DFT results

At the r²SCAN level, ZnCu2MgO4 [#25] (Pmm2 configuration, 33% heteroatomic pairs) shows a lattice constant a of 3.676 angstrom, a b-axis lattice constant of 4.067 angstrom, a c of 5.833 angstrom, a volumetric mass density of 5.346 g/cm3 and a ⟨dNN⟩ of 2.012 angstrom. According to GGA-PBEsol, MnFe [R-3m] has a lattice constant a of 2.425 angstrom, a c of 11.91 angstrom, a volumetric mass density of 9.101 g/cm3, a ⟨dNN⟩ of 2.425 angstrom and a min. NN distance for Fe of 2.425 angstrom. According to r²SCAN, C4Si [#160] has a lattice constant a of 2.769 angstrom, a c of 34.24 angstrom, a volumetric mass density of 3.336 g/cm3, a ⟨dNN⟩ of 1.609 angstrom, a shortest Si–neighbor distance in the first coordination shell of 1.761 angstrom and a longest center-to-vertex distance in the Si coordination polyhedron of 1.892 angstrom. At the r²SCAN level, Sn4NiPd [#123] (+1.5% strain applied along the [001] axis) shows a lattice constant a of 4.454 angstrom, a c of 6.522 angstrom, a volumetric mass density of 8.214 g/cm3, a ⟨dNN⟩ of 2.736 angstrom, a shortest Sn–neighbor distance in the first coordination shell of 2.723 angstrom and a longest center-to-vertex distance in the Sn coordination polyhedron of 3.387 angstrom. According to r²SCAN, CuNi5 [#123] has a lattice constant a of 2.475 angstrom, a c of 10.46 angstrom, a volumetric mass density of 9.254 g/cm3 and a ⟨dNN⟩ of 2.449 angstrom. At the r²SCAN level, NbTi3C2N2 [#160] (-3% strain applied along the [11-20] axis) shows a lattice constant a of 3.051 angstrom, a c of 30.21 angstrom, a volumetric mass density of 6.013 g/cm3, a ⟨dNN⟩ of 2.121 angstrom, a shortest Nb–neighbor distance in the first coordination shell of 2.171 angstrom and a longest center-to-vertex distance in the Nb coordination polyhedron of 2.237 angstrom. At the GGA-PBEsol level, Al3GaAs4 [#160] (biaxially strained by -2% in the (0001) plane) shows a lattice constant a of 3.934 angstrom, a c of 39.75 angstrom, a volumetric mass density of 4.210 g/cm3, a ⟨dNN⟩ of 2.428 angstrom, a shortest Ga–neighbor distance in the first coordination shell of 2.427 angstrom and a longest center-to-vertex distance in the Ga coordination polyhedron of 2.446 angstrom. At the r²SCAN level, copper(II) cyanamide [#166] (-3% strain applied along the [0001] axis) shows a lattice constant a of 3.207 angstrom, a c of 13.54 angstrom, a volumetric mass density of 4.278 g/cm3, a ⟨dNN⟩ of 1.452 angstrom, a shortest N–neighbor distance in the first coordination shell of 1.230 angstrom and a longest center-to-vertex distance in the N coordination polyhedron of 1.230 angstrom. At the GGA-PBEsol level, FeNi5As [P4/mmm] (at 5 GPa) shows a lattice constant a of 3.540 angstrom, a c of 6.366 angstrom, a volumetric mass density of 8.828 g/cm3, a ⟨dNN⟩ of 2.352 angstrom, a shortest Fe–neighbor distance in the first coordination shell of 2.450 angstrom and a longest center-to-vertex distance in the Fe coordination polyhedron of 2.503 angstrom. According to r2SCAN+D3(BJ), SbGaSe2Te [#160] (at a pressure of 8 GPa) has a lattice constant a of 3.813 angstrom, a c of 53.72 angstrom, a volumetric mass density of 7.027 g/cm3, a ⟨dNN⟩ of 2.704 angstrom, a shortest Te–neighbor distance in the first coordination shell of 2.624 angstrom and a longest center-to-vertex distance in the Te coordination polyhedron of 2.866 angstrom. At the r²SCAN level, PbAg2GeO4 [I222] (at 8 GPa) shows a lattice constant a of 5.793 angstrom, a b-axis lattice constant of 5.936 angstrom, a c of 6.416 angstrom, a volumetric mass density of 8.423 g/cm3, a ⟨dNN⟩ of 1.984 angstrom and a shortest Ag–neighbor distance in the first coordination shell of 2.229 angstrom. According to r²SCAN, ZnRh5Fe4 [#123] has a lattice constant a of 2.995 angstrom, a c of 14.93 angstrom, a volumetric mass density of 9.958 g/cm3 and a ⟨dNN⟩ of 2.573 angstrom. At the r2SCAN+D3(BJ) level, C4H10N2S4 [#14] shows a lattice constant a of 4.069 angstrom, a b-axis lattice constant of 9.300 angstrom, a c of 12.94 angstrom, a volumetric mass density of 1.457 g/cm3, a ⟨dNN⟩ of 1.218 angstrom and a conventional unit cell angle β of 93.78 deg. At the GGA-PBEsol level, TiMoRuCo3 [R3m] shows a lattice constant a of 4.663 angstrom, a c of 11.86 angstrom, a volumetric mass density of 9.408 g/cm3 and a ⟨dNN⟩ of 2.464 angstrom. At the r²SCAN level, SnCdAsSb [#9] (-2% strain applied along the [001] axis) shows a lattice constant a of 9.007 angstrom, a b-axis lattice constant of 9.071 angstrom, a c of 7.488 angstrom, a volumetric mass density of 5.678 g/cm3, a ⟨dNN⟩ of 2.679 angstrom and a shortest As–neighbor distance in the first coordination shell of 2.625 angstrom. According to r²SCAN, Ni4CoSi10 [#12] (-1% strain applied along the [001] axis) has a lattice constant a of 12.55 angstrom, a b-axis lattice constant of 3.801 angstrom, a c of 9.176 angstrom, a volumetric mass density of 5.007 g/cm3, a ⟨dNN⟩ of 2.295 angstrom and a shortest Ni–neighbor distance in the first coordination shell of 2.296 angstrom. According to r2SCAN+D3(BJ), 1T-tantalum disulphide (-2% strain applied along the [11-20] axis) has a lattice constant a of 3.360 angstrom, a c of 5.935 angstrom, a volumetric mass density of 7.103 g/cm3, a ⟨dNN⟩ of 2.457 angstrom, a shortest Ta–neighbor distance in the first coordination shell of 2.457 angstrom and a longest center-to-vertex distance in the Ta coordination polyhedron of 2.467 angstrom. Measurements on unstrained TaS2 (1s, P-3m1) find a density of 7.1 g/cm³ (pycnometry). Measurements on unstrained TaS2 (octahedral coordination, P-3m1) find a = 3.36, c = 5.9 Å. According to r²SCAN, Ti4HfC5 [#166] has a lattice constant a of 3.114 angstrom, a c of 38.02 angstrom, a volumetric mass density of 6.709 g/cm3 and a ⟨dNN⟩ of 2.192 angstrom. At the r²SCAN level, Co4NbTi2Ge4 [#71] (biaxially strained by +1.5% in the (010) plane) shows a lattice constant a of 3.745 angstrom, a b-axis lattice constant of 6.422 angstrom, a c of 12.59 angstrom, a volumetric mass density of 7.840 g/cm3, a ⟨dNN⟩ of 2.425 angstrom and a shortest Ti–neighbor distance in the first coordination shell of 2.709 angstrom. According to r²SCAN, Co6ZrSi6 [#191] has a lattice constant a of 4.866 angstrom, a c of 7.469 angstrom, a volumetric mass density of 6.651 g/cm3, a ⟨dNN⟩ of 2.350 angstrom, a shortest Zr–neighbor distance in the first coordination shell of 2.572 angstrom and a longest center-to-vertex distance in the Zr coordination polyhedron of 3.072 angstrom. At the r²SCAN level, Fe3Si [Fm-3m] shows a lattice constant a of 5.626 angstrom, a volumetric mass density of 7.295 g/cm3 and a ⟨dNN⟩ of 2.436 angstrom. Experimentally, it has a = 5.64 Å and a density of 7.15 g/cm³ (gupeiite). At the r²SCAN level, WMoTa2Si2C6 [#8] (biaxially strained by +1.2% in the (001) plane) shows a lattice constant a of 17.99 angstrom, a b-axis lattice constant of 3.223 angstrom, a c of 5.485 angstrom, a volumetric mass density of 8.495 g/cm3, a ⟨dNN⟩ of 1.986 angstrom and a shortest Mo–neighbor distance in the first coordination shell of 2.042 angstrom. At the HSE level, Al3GaP2As2 [#38] (biaxially strained by -2.4% in the (010) plane) shows a lattice constant a of 3.850 angstrom, a b-axis lattice constant of 8.008 angstrom, a c of 10.88 angstrom, a volumetric mass density of 3.587 g/cm3, a ⟨dNN⟩ of 2.370 angstrom and a shortest Ga–neighbor distance in the first coordination shell of 2.353 angstrom. At the r²SCAN level, Mn2HfAs2 [#139] (biaxially strained by +1% in the (110) plane) shows a lattice constant a of 3.990 angstrom, a c of 9.346 angstrom, a volumetric mass density of 9.785 g/cm3, a ⟨dNN⟩ of 2.433 angstrom, a shortest Hf–neighbor distance in the first coordination shell of 3.052 angstrom and a longest center-to-vertex distance in the Hf coordination polyhedron of 3.437 angstrom. According to HSE, V2TiSrO8 [#164] (biaxially strained by +1.2% in the (11-20) plane) has a lattice constant a of 5.526 angstrom, a c of 6.810 angstrom, a volumetric mass density of 3.405 g/cm3, a ⟨dNN⟩ of 1.788 angstrom, a shortest V–neighbor distance in the first coordination shell of 1.627 angstrom and a longest center-to-vertex distance in the V coordination polyhedron of 1.730 angstrom. According to r²SCAN, Ag5FCl4 [I4/mmm] (+2.4% biaxial strain in the (001) plane) has a lattice constant a of 9.213 angstrom, a c of 5.156 angstrom, a volumetric mass density of 5.313 g/cm3, a ⟨dNN⟩ of 2.534 angstrom, a shortest F–neighbor distance in the first coordination shell of 2.484 angstrom and a longest center-to-vertex distance in the F coordination polyhedron of 2.578 angstrom. At the HSE06+D3 level, C12H12N2Te2 [P-1] (at 2 GPa) shows a lattice constant a of 6.498 angstrom, a b-axis lattice constant of 7.259 angstrom, a c of 7.413 angstrom, a volumetric mass density of 2.553 g/cm3, a ⟨dNN⟩ of 1.214 angstrom and a shortest C–neighbor distance in the first coordination shell of 1.079 angstrom. According to r²SCAN, cesium tetrafluoromanganate(II) [#139] has a lattice constant a of 4.336 angstrom, a c of 14.66 angstrom, a volumetric mass density of 4.782 g/cm3 and a ⟨dNN⟩ of 2.391 angstrom. Measurements on it find a = 4.31, c = 14.63 Å (tetragonal, high-temperature form, X-ray powder diffraction). At the r²SCAN level, Zr4AuIn3 [P4/mmm] shows a lattice constant a of 3.143 angstrom, a c of 17.26 angstrom, a volumetric mass density of 8.826 g/cm3 and a ⟨dNN⟩ of 3.078 angstrom. According to HSE, AlGa3In2As6 [#21] (biaxially strained by -1.5% in the (001) plane) has a lattice constant a of 5.721 angstrom, a b-axis lattice constant of 17.17 angstrom, a c of 5.915 angstrom, a volumetric mass density of 5.233 g/cm3, a ⟨dNN⟩ of 2.480 angstrom and a shortest Al–neighbor distance in the first coordination shell of 2.455 angstrom. According to HSE, TiHfYKO6 [#216] (at a pressure of 2 GPa) has a lattice constant a of 7.906 angstrom, a volumetric mass density of 6.054 g/cm3, a ⟨dNN⟩ of 2.107 angstrom, a shortest O–neighbor distance in the first coordination shell of 1.920 angstrom, a longest center-to-vertex distance in the O coordination polyhedron of 2.033 angstrom and a relative volume change of -1.014 %. According to r²SCAN, palmierite-type Nb2Ba3O8 has a lattice constant a of 6.060 angstrom, a c of 21.35 angstrom, a volumetric mass density of 5.325 g/cm3, a ⟨dNN⟩ of 2.030 angstrom, a shortest Ba–neighbor distance in the first coordination shell of 2.569 angstrom and a longest center-to-vertex distance in the Ba coordination polyhedron of 2.782 angstrom. In the lab, Nb2Ba3O8 (R-3m) shows a = 6.048, c = 21.289 Å (diffraction).